Simulation summary

In experiments on NaB(OH)4 (P-1), the formation enthalpy is -378 kcal/mol, or -1.64 eV/atom (298 K). According to r2SCAN+rVV10, orthorhombic sodium tetrahydroxyborate (P212121) has a formation energy of -1.6 eV/atom.

When Cs2Te (Pnma) is measured, the formation enthalpy is -363 kJ/mol (at 298.15 K, by solution calorimetry). According to r2SCAN, cubic cesium telluride (Fm-3m) has a formation energy of -1.2 eV/atom.

According to r2SCAN, cubic HfMoBe4 (F-43m) has a formation energy of -0.2 eV/atom.

At the r2SCAN+U level, rhombohedral CoCrO3 (R3c) shows a formation energy of -1.8 eV/atom.

At the r2SCAN+rVV10 level, monoclinic La4O4Se3 (Cm) (non-spin-polarized) shows a formation energy of -3.2 eV/atom.

At the PBE level, orthorhombic GdNiAu (Imm2) shows a formation energy of -0.6 eV/atom.

At the r2SCAN level, GdPd2Sb (Fm-3m) shows a formation energy of -0.9 eV/atom.

As measured, MgGeO3 (phase not stated) has a formation enthalpy of -1208.3 kJ/mol, or -2.5046 eV/atom (298 K). At the PBE level, ilmenite-type MgGeO3 (R-3) shows a formation energy of -2.1 eV/atom.

At the r2SCANh level, tetragonal LiLuMo2O8 (I-4m2) shows a formation energy of -2.5 eV/atom.

In experiments on Mn3(AsO4)2 (phase not stated), the formation enthalpy is -2366.3 kJ/mol (single crystal, 298.15 K). At the r2SCAN+U level, monoclinic manganese(II) arsenate (C2/m) shows a formation energy of -1.8 eV/atom.

At the r2SCAN level, tetragonal Na7NbSiSe8 (P-4) shows a formation energy of -1.1 eV/atom.

At the HSEsol level, trigonal Cs2CuSbBr6 (P3m1) shows a formation energy of -1.1 eV/atom.